Calculated properties

Crystal & Space group & Case & Method & Remark & Atomic volume [A^3/atom] & measured \\
\hline
Hf1 Nb3 O8 & R$\bar{3}$m & - & GGA-PBEsol & - & 10.2 & - \\
Ge1 O3 Zr1 & I4/m & at 0.5 GPa & PET-MAD-S 1.6 (machine-learned potential) & - & 16.0 & - \\
Ba1 S1 & P6$_3$/mmc & started as NiAs type & r²SCAN & - & 33.3 & Ba1 S1 (Fm-3m): volume 32.58 Å³/atom (diffraction) \\
Pb2SnSe3 & I4/mmm & - & GGA-PBEsol & - & 27.7 & - \\
O4 Sc1 Ta1 & P$\bar{4}$m2 & at 6 GPa & PET-OMat-S (machine-learned potential) & - & 10.5 & - \\
C1 N8 Si5 & I$\bar{4}$ & - & GFN1-xTB (tight binding) & - & 9.5 & - \\
TiSi2O6 & C222 & - & GGA-PBEsol & - & 15.7 & - \\
Li3 Si1 & Pm$\bar{3}$m & - & PET-OMat-S (machine-learned potential) & - & 15.0 & - \\
O4 Sn1 Te1 & Cmmm & - & GGA-PBEsol & - & 13.3 & - \\
Pb1 S2 Zn1 & R$\bar{3}$m & - & GGA-PBE & - & 21.6 & - \\
B6 N5 P1 & Cm & - & r²SCAN & - & 6.8 & - \\
Cd3 Ge2 Pt3 & Pmm2 & - & PET-OMAD-S (machine-learned potential) & doubtful: it relaxed to a cell whose proportions differ from the given one's by over 8% & 18.4 & - \\
Cd2ZnCl6 & C2/m & - & PET-OMat-S+D3(BJ) (machine-learned potential) & - & 23.9 & - \\
orthorhombic MgGeN2 & Pna21 & +2% biaxial strain in the (100) plane & optB88-vdW & - & 12.5 & - \\
8H-ZnS & P63mc & at 2 GPa & LDA & - & 18.5 & ZnS (8-layer polytype, P63mc) at ambient pressure: volume 19.71 Å³/atom (diffraction) \\
Ta2VC3 & P-3m1 & -0.8% uniaxial strain along [0001] & GGA-PBE & - & 10.5 & - \\
Ca1 H2 In1 N1 & P$\bar{6}$m2 & - & vdW-DF-cx & - & 20.0 & - \\
As1 Ga7 P6 & Imm2 & -2% uniaxial strain along [100] & GFN1-xTB (tight binding) & - & 22.5 & - \\
antiperovskite Cr3GaN & Pm-3m & - & GGA-PBEsol & - & 10.8 & - \\
Cd1 Cl2 & P$\bar{3}$m1 & - & rev-vdW-DF2 & - & 24.9 & Cd1 Cl2 (R-3m): volume 24.94 Å³/atom (diffraction) \\
ordered Sn$_{0.75}$Si$_{0.25}$O$_2$ & R$\bar{3}$ & -0.5% biaxial strain in the (0001) plane & GGA-PBEsol & - & 10.0 & - \\
Bi1 S1 Sb1 Te2 & R3m & +1.2% biaxial strain in the (0001) plane & PBE+D3(BJ) & - & 29.7 & - \\
ordered BiSbSe$_{1.5}$Te$_{1.5}$ & R3m & -2% biaxial strain in the (0001) plane & PBE+D3(BJ) & - & 29.2 & - \\
Ag3 Li1 & P6$_3$/mmc & +1% biaxial strain in the (0001) plane & GGA-PBEsol & - & 16.2 & - \\